{"formula": "Ti4Ru2Fe4Ir2Zn3Ga", "sg": "Fmm2", "case": "6 GPa", "xc": "r²SCAN", "near-Fermi-level density of states (DOS, window half-width ≈ 0.4 eV) [states/eV per atom]": 0.602, "spin polarization near the Fermi level [%]": -54.27, "max. atomic spin moment ms [Bohr magnetons]": 2.545}
{"formula": "C4H20Cl6Ir2O6", "sg": "P-1", "case": "-0.8% isotropic strain within the (001) plane", "xc": "r2SCANh", "calculated band gap Eg [eV]": 3.39}
{"formula": "Ni5Al2In", "sg": "Cmmm", "xc": "PET-OMat-S (machine-learned potential)", "lowest Γ-point phonon frequency excluding acoustic modes (imaginary reported as negative) [1/cm]": 97.62}
{"formula": "RuRhNiCo", "sg": "Cmm2", "xc": "r²SCAN", "magnetic moment [μB/atom]": 1.30}
{"formula": "Ba3SnO4", "sg": "Amm2", "xc": "GGA-PBEsol", "average volume per atom [Å3/atom]": 19.6}
{"formula": "Ti3MoAl2", "sg": "P-3m1", "xc": "DFT-LDA", "remark": "doubtful: it includes the strain energy of another functional's geometry", "formation enthalpy [eV atom⁻¹]": -0.37}
{"formula": "ordered PbCd0.5Zn0.5Se2", "sg": "Pm", "xc": "r²SCAN", "average volume per atom [Å3/atom]": 31.6}
{"formula": "MoCoCu2", "sg": "P4/mmm", "case": "keeping the MoCoNi2 lattice", "xc": "GGA-PBEsol", "magnetic moment [μB/atom]": 0.00}
{"formula": "Ga2Al4As3Sb3", "sg": "P3m1", "xc": "r2SCAN+rVV10", "average volume per atom [Å3/atom]": 25.9}
{"formula": "NiPt", "sg": "P2/m", "xc": "HISS", "near-Fermi-level density of states (DOS, window half-width ≈ 0.4 eV) [states/eV per atom]": 0.304, "spin polarization near the Fermi level [%]": -19.06, "max. atomic spin moment ms [Bohr magnetons]": 1.331, "observed": "Ni0.5Pt0.5 (alloy, Fm-3m): ordered moment 0.28 μB (for Ni, magnetic diffuse neutron scattering)"}
{"formula": "ordered HfTaS2.5Se1.5", "sg": "P3m1", "case": "1.5 GPa", "xc": "r2SCAN-L", "near-Fermi-level density of states (DOS, window half-width ≈ 0.4 eV) [states/eV per atom]": 0.339}
{"formula": "CaBiSeS", "sg": "R3m", "xc": "r²SCAN", "near-Fermi-level density of states (DOS, window half-width ≈ 0.2 eV) [states/eV per atom]": 0.577, "mean Fermi velocity ⟨vF⟩ [10⁵ m/s]": 3.942}
{"formula": "Rh7Cd", "sg": "Fm-3m", "xc": "r²SCAN", "near-Fermi-level density of states (DOS, window half-width ≈ 0.2 eV) [states/eV per atom]": 1.137}
{"formula": "Hf3VS8", "sg": "R-3m", "xc": "DFT-LDA", "remark": "doubtful", "magnetic moment [μB/atom]": 0.08}
{"formula": "Hf4Si2CO", "sg": "P-3m1", "xc": "HSE", "compression modulus [GPa]": 174}
{"formula": "Cu2TlAlSe4", "sg": "Aem2", "xc": "TM", "remark": "doubtful: it includes the strain energy of another functional's geometry", "energy relative to the ordered I-42m structure [meV per atom]": 29.50}
{"formula": "Rh3NiAl4", "sg": "P4/mmm", "xc": "MS1", "average volume per atom [Å3/atom]": 12.9}
{"formula": "LiInGeSe4", "sg": "I-4", "xc": "GGA-PBEsol", "average volume per atom [Å3/atom]": 25.2}
{"formula": "CdMnTe2", "sg": "Cm", "xc": "vdW-DF-cx+U", "max. atomic spin moment ms [Bohr magnetons]": 4.574}
{"formula": "Pb2RuTaO6", "sg": "P4/mmm", "xc": "SevenNet-l3i5 (machine-learned potential)", "average volume per atom [Å3/atom]": 13.3}
{"formula": "LaTi2BiO6", "sg": "I4mm", "xc": "PET-OMat-S (machine-learned potential)", "average volume per atom [Å3/atom]": 16.0}
{"formula": "Pt10InPb", "sg": "Pmmm", "xc": "r²SCAN", "average volume per atom [Å3/atom]": 16.2}
{"formula": "Ag2CdSiS3Te", "sg": "Cm", "case": "+1.6% isotropic strain within the (001) plane", "xc": "GGA-PBEsol", "hole conductivity effective mass (directional harmonic mean) [m₀]": 0.706, "strain energy per atom [meV per atom]": 1.801, "half-trace of the in-plane stress tensor (compression negative) [GPa]": 0.797}
{"formula": "Ta2Nb5", "sg": "I4/mmm", "case": "+2% isotropic strain within the (001) plane", "xc": "r²SCAN", "average volume per atom [Å3/atom]": 18.3}
{"formula": "Cu6BiSn", "sg": "P-6m2", "xc": "GGA-PBEsol", "near-Fermi-level density of states (DOS, window half-width ≈ 0.2 eV) [states/eV per atom]": 0.276}
{"formula": "NbW2Re4", "sg": "I4mm", "xc": "PBEsol+DMFT", "max. long-lived d moment (PM state) [Bohr magnetons]": 0.014, "maximum instantaneous local moment of a d shell [Bohr magnetons]": 1.689, "QP mass enhancement": 1.011}
{"formula": "CaTlO6I", "sg": "P312", "xc": "HSE06+BSE", "binding energy of the lowest Q = 0 exciton [eV]": 0.715, "refractive index at 589 nm including excitonic effects": 2.036}
{"formula": "PtFePdNi", "sg": "P2/m", "xc": "optB88-vdW", "remark": "doubtful: it includes the strain energy of another functional's geometry", "formation enthalpy [eV atom⁻¹]": -0.03}
{"formula": "NbS (niobium monosulfide)", "sg": "P-6m2", "case": "+0.75% axial strain in the [1-100] direction", "xc": "PET-OMat-S (machine-learned potential)", "average volume per atom [Å3/atom]": 15.9, "observed": "unstrained NbS (P-6m2): volume 15.55 Å³/atom (diffraction)"}
{"formula": "chalcopyrite CuBSe2", "sg": "I-42d", "case": "-1.5% isotropic strain within the (001) plane", "xc": "GGA-PBEsol", "hole conductivity effective mass (directional harmonic mean) [m₀]": 0.353, "optical transition energy (median) [eV]": 4.482, "strain energy per atom [meV per atom]": 3.585, "half-trace of the in-plane stress tensor (compression negative) [GPa]": -2.288}
{"formula": "beta-oxygen (O)", "case": "+2% isotropic strain within the (0001) plane", "xc": "DFT-LDA", "remark": "doubtful", "hole conductivity effective mass (directional harmonic mean) [m₀]": 3.191}
{"formula": "FeCoNi2", "sg": "Pmm2", "case": "[001], [100] shear strain component = +0.75%", "xc": "EAM (force field)", "strain energy per atom [meV per atom]": 0.223, "τ_shear [GPa]": 0.827}